| Compound | Symmetry | Functional | Remark | Result | measured |
|---|---|---|---|---|---|
| monoclinic FePb₂TaO₆ | C2/m | PBE | doubtful: it includes the strain energy of another functional's geometry | E_f -1.76 eV atom⁻¹ | - |
| hexagonal Li₂Pt | P6₃/mmc | PET-OMat-S (machine-learned potential) | - | volume per atom 13.7 Å³/atom | Li2Pt (P6/mmm): volume 13.52 Å³/atom (diffraction) |